DFT results

We ran hybrid DFT (HSE06) on Ba2IrO6 in Fm-3m (+1.5% biaxial strain in the (110) plane) and found that its calculated E_gap is 0.00 eV.
We ran DFT-PBEsol on Y2Zn17 in R-3m and found that its volume per atom is 15.1 A^3/atom. In experiments on it, the volume is 16.07 Å³/atom (diffraction).
When In6WO12 in R-3 (+1.8% shear strain between [1-100] and [0001]) is calculated with DFT (r2SCAN), the harmonic mean of the directional hole effective masses is 2.960 mₑ, the energy difference ΔE with respect to the unstrained lattice is 1.015 meV/atom and the τ is 1.461 GPa.
When ZrScTi2V2Ru2 in P-4m2 is calculated with hybrid DFT (HSE06), the volume per atom is 16.5 A^3/atom.